DFT results

chalcopyrite SnZnSb2 by B3LYP -> lattice constant a 6.431 angstrom, unit-cell parameter c 12.897 angstrom [experiment: a = 6.273, c = 12.546 Å (chalcopyrite, 298 K)]
CsCl-type AgMg by MS2 -> lattice constant a 3.289 angstrom [experiment: a = 3.287 Å (CsCl type (B2))]
alpha-ThC2 [C2/c] by PBE -> lattice constant a 6.724 angstrom, cell parameter along the b axis 4.256 angstrom, unit-cell parameter c 6.736 angstrom, β angle 103.57 ° [experiment: a = 6.691, b = 4.231, c = 6.744 Å (monoclinic C2/c, powder, on the paper's own axes)]
rock-salt RbI by revTPSS -> lattice constant a 7.478 angstrom [experiment: a = 7.34 Å (298 K)]